First-principles data

crystal	symmetry	case	functional	volume [Å^3/atom]	measured
Co₉ZnGa₂	P4/mmm	-	CHGNet 0.3.0 (machine-learned potential)	11.4	-
CdZn₅SSe₅	P3m1	under uniaxial strain of -0.8% in the [11-20] direction	MACE-MPA-0 (machine-learned potential)	24.1	-
ZrIrSi	Pnma	-	PET-MAD-S 1.6 (machine-learned potential)	16.1	-
Ge₆SSe₃Te₂	P3m1	(0001) in-plane biaxial strain of +3%	PBEsol	23.3	-
Cs₂NaVClF₅	I4mm	-	HSE06	19.6	-
Ca₂B₂SiO₇	P-42₁m	under uniaxial strain of +1% in the [100] direction	PET-OMAD-S (machine-learned potential)	10.1	unstrained Ca2B2SiO7 (P-421m): volume = 10.19 Å³/atom (diffraction)
NbTa5Mo6	Immm	-	r2SCAN	16.6	-
YRh₂P₂	P4/nmm	under uniaxial strain of -1% in the [001] direction	PBEsol	15.6	-
LaGa₂	P6/mmm	-	HISS	23.8	volume = 23.71 Å³/atom (diffraction)
C₁₄H₁₆Cl₂N₂O₆	P-1	under an applied pressure of 1.5 GPa	rVV10	8.7	C14H16Cl2N2O6 (P-1) at ambient pressure: volume = 9.91 Å³/atom (180 K, diffraction)
Cu8Ti3	C2/m	-	SevenNet-0 (machine-learned potential)	13.0	-
TaAlSi	P3₁12	-	r2SCAN	15.4	-
MnCo₃Al₂	P-3m1	under uniaxial strain of +1.5% in the [0001] direction	PBEsol	11.3	-
Ca₂Si₃O₈	C2/m	-	PBEsol	10.4	-
Cr3W	Immm	-	PBEsol	12.4	-
GdPtSi	I4₁md	-	r2SCAN	20.4	-
AuCl3	P21/c	-1.5% uniaxial strain along [100]	HSE06+D3	28.2	unstrained AuCl3 (P21/c): volume = 26.81 Å³/atom (diffraction)
IrRu₇	Fm-3m	-	MS0	13.5	-
HfTiNi₂Cu₂In₂	P-4m2	P-4m2-ordered, unlike-pair fraction 100%	PBEsol	14.7	-
Hg₃S₂Se	P6₃mc	-	Stillinger-Weber (force field)	26.1	-
Al₃In₃P₂N₃Sb	Pmm2	(100) in-plane biaxial strain of +0.5%	PBEsol	18.3	-
Cs₂CaZn₂S₄	C2/m	-	HSE06	27.0	-
carbon bisulfide (CS₂)	P4₂/mnm	(001) in-plane biaxial strain of +0.75%	r2SCAN+D3(BJ)	27.1	-
Ta₂Se₃	P2₁/m	(100) in-plane biaxial strain of -1.5%	PET-OMAD-S (machine-learned potential)	19.0	-
hcp Cu	P63/mmc	-	PBEsol	11.4	Cu (Fm-3m): volume = 11.81 Å³/atom (diffraction)
Zn₂Ge₃O₈	C2/m	-	OFR2	10.4	Zn2Ge3O8 (P4332): volume = 10.65 Å³/atom (diffraction)
Mo2Ni	I4/mcm	-	r2SCAN	14.0	-
CdZr₃O	Cmcm	-	HSE06	18.1	-
Ca₃Cu₂O₄Cl₂	I4/mmm	(100) in-plane biaxial strain of -1%	PET-OMat-S (machine-learned potential)	14.7	-
Al₃B₃Sb₄As₂	P3m1	(0001) in-plane biaxial strain of -1.6%	PET-OMAD-S (machine-learned potential)	20.9	-
Ti2V2C3	R3m	-1% biaxial strain in the (0001) plane	PBEsol	10.2	-
PdNi2B	Cmcm	+1% biaxial strain in the (001) plane	MACE-MPA-0 (machine-learned potential)	10.7	-